DFT results

Within r2SCAN, ordered Cd<sub>0.5</sub>Zn<sub>0.5</sub>S<sub>0.5</sub>Se<sub>0.5</sub> [P3m1] (-2.4% uniaxial strain along [0001], other dimensions held) is found to have a calculated band gap of 1.26 eV. Experiment gives Cd0.5Zn0.5S0.5Se0.5 (wurtzite, P63mc) a band gap of 2.45 eV (film, 300 K, optical transmission).
Within HSEsol, Al<sub>2</sub>SrGeO<sub>6</sub> [P4/mmm] (at 2 GPa) is found to have a calculated band gap of 0.00 eV.
CsCl-type ZnAg (-2.25% biaxial strain in the (001) plane, other dimensions held) was studied in r2SCAN, where its calculated band gap equals 0.00 eV. In the lab, unstrained ZnAg (phase not stated) shows a band gap of 0 eV (metallic, no gap).
Within PBE, Hf<sub>3</sub>P<sub>2</sub>Se<sub>2</sub>S [Amm2] (at 6 GPa) is found to have a calculated band gap of 0.00 eV.
ordered Ta<sub>0.5</sub>Nb<sub>1.5</sub>VN<sub>3</sub> [P3m1] (-0.75% biaxial strain in the (0001) plane) was studied in r2SCAN, where its calculated band gap equals 0.00 eV.
NbTa<sub>2</sub>VO<sub>8</sub> [Pmmm] was studied in r2SCAN, where its calculated band gap equals 0.00 eV.
ordered PbS<sub>0.2</sub>Se<sub>0.8</sub> [I4/mmm] was studied in HSE06, where its calculated band gap equals 0.67 eV.
SiO<sub>2</sub> [Cc] (-1.5% uniaxial strain along [100]) was studied in LDA, where its calculated band gap equals 5.40 eV. Experiment gives unstrained SiO2 (quartz, P3121) a band gap of 9.0 eV (approximate).
Within r2SCAN, TaZrPb<sub>2</sub>O<sub>6</sub> [P4/mmm] (at 8 GPa) is found to have a calculated band gap of 0.00 eV.
Within HSE03, ordered HgS<sub>0.25</sub>Se<sub>0.5</sub>Te<sub>0.25</sub> [Cm] is found to have a calculated band gap of 0.00 eV.
pyrite-type PdS<sub>2</sub> was studied in HSE06, where its calculated band gap equals 0.00 eV. Experimentally, PdS2 (Pbca) has a band gap of 0.7 eV.
zinc-blende Si<sub>0.5</sub>Ge<sub>0.5</sub> [F-43m] was studied in HSE06@PBE, where its calculated band gap equals 1.09 eV. When Si0.5Ge0.5 (alloy, amorphous) is measured, the optical gap is 1.45 eV (film, hydrogenated a-Si,Ge:H, about 50 at.% Ge, glow discharge, Tauc plot).